Simulation summary

DFT-PBEsol run on Ga3BNAs3 (Cm), (010) surface, 9.1 Å film finished: theoretical electronic band gap = 0.61 eV
DFT-HSE06 run on Ga3BN2P2 (P3m1, no. 156) finished: theoretical electronic band gap = 0.00 eV
PBEsol+DMFT run on RuTa (P4/mmm, no. 123) finished: maximum dynamically screened moment of a d shell in the paramagnetic state = 0.103 Bohr magnetons, largest instantaneous d-electron local moment = 1.501 Bohr magnetons, quasiparticle mass enhancement = 1.080
DFT-PBEsol run on CdNi4Pr (F-43m, no. 216) finished: lattice parameter along the a axis = 6.955 Å [observed: a = 7.129 Å (X-ray diffraction)]
DFT-PBEsol run on Mn2VNb, slab cut parallel to the (110) plane, thickness t ≈ 10 Å finished: lattice parameter along the a axis = 4.153 Å, unit cell dimension b = 5.874 Å, average nearest-neighbor distance ⟨d_NN⟩ = 2.452 Å, thickness between the outermost atoms = 8.511 Å
SevenNet-0 (machine-learned potential) run on ZrRh2Cu (Fm-3m), Co substituting for Cu, 1 in 8 finished: substitution energy = 0.66 eV
DFT-r2SCAN run on TiCu2Rb2Te4 (C222, no. 21), Mn dopant on a Cu site (site 2 of 2), 1-in-8 replacement finished: lattice parameter along the a axis = 6.148 Å, unit cell dimension b = 14.83 Å, length of lattice vector c = 6.176 Å, average distance from the impurity site to the 4 nearest atoms = 2.713 Å, change in cell volume per atom = 0.985 %
HSE06+D3(BJ) run on MoWS3Se (Pmc2_1, no. 26), Cl dopant on a S site (site 3 of 3), 1-in-12 replacement finished: theoretical largest eigenvalue gap in the neighborhood of the Fermi level = 0.947 eV, theoretical HOMO-LUMO gap = 0.000 eV
DFT (LDA) run on Ag4BC23F20 (Imm2, no. 44) finished: largest atomic spin magnetic moment = 0.251 Bohr magnetons
OFR2 run on Mg2Pb5S5Se2 (Cm) finished: theoretical largest eigenvalue gap in the neighborhood of the Fermi level = 0.349 eV, theoretical HOMO-LUMO gap = 0.349 eV
rVV10 run on PbSnS2 (P3m1), neutral H interstitial, 36-atom cell finished: near-Fermi-level density of states (DOS, window half-width ≈ 0.4 eV) = 0.179 states/eV per atom
DFT (LDA) run on Al3In2PSb4 (Imm2, no. 44), neutral antisite P on the Sb sublattice (site 1 of 4), 50-atom host supercell, chemical potentials taken from the elemental phases (remark: doubtful: it includes the strain energy of another functional's geometry) finished: defect formation energy = -0.12 eV
DFT-HSE06 run on AgZnPS3O (P1) finished: ΔE_f = -0.78 eV/atom
DFT-HSE06 run on ZnRu2V (Fm-3m, no. 225), (110) slab, 8.4 Å thick finished: theoretical electronic band gap = 0.00 eV
DFT-HSE06 run on YB6 (Pm-3m), (110) surface, 8.6 Å film finished: theoretical electronic band gap = 0.00 eV
HSEsol run on B2 RuV (Pm-3m, no. 221) finished: near-Fermi-level density of states (DOS, window half-width ≈ 0.4 eV) = 1.124 states/eV per atom
mBEEF run on Pt4BaB4 (I4/m, no. 87), (001) slab, 7.0 Å thick (remark: doubtful: the cells may differ in a second way, such as a distortion that only some of them made, so their differences needn't come from the stated change) finished: work function φ = 3.92 eV
PET-OMat-S (machine-learned potential) run on Cu4Pt5 (P1, no. 1), neutral Pt vacancy (site 5 of 5), supercell size: 36 atoms, chemical potential limit: Pt-rich finished: defect formation energy = 1.39 eV
DFT-r2SCAN run on Al2Ga2SrBa (P4mm, no. 99), neutral H in an interstitial position, 24-atom host supercell, chemical potentials taken from the elemental phases finished: defect formation energy = -0.49 eV
DFT-HSE06 run on TaAuAl (P4/nmm), (001) surface, 8.7 Å film finished: theoretical electronic band gap = 0.00 eV
MACE-MPA-0 (machine-learned potential) run on LiBSe2 (I-42d) finished: ΔE_f = -0.55 eV/atom
DFT-PBEsol run on InSc3C (R-3m, no. 166), P dopant on a C site, 1-in-7 replacement finished: substitution energy = -0.46 eV
r2SCAN+SOC run on Rh9Nb2Sc (P4/mmm, no. 123), neutral N in an interstitial position, cell size N_atoms = 48 finished: near-Fermi-level density of states (DOS, window half-width ≈ 0.4 eV) = 0.648 states/eV per atom
DFT-HSE06 run on GaPd2Sr2 (C2/c, no. 15), (010) slab, 11.9 Å thick finished: work function φ = 2.93 eV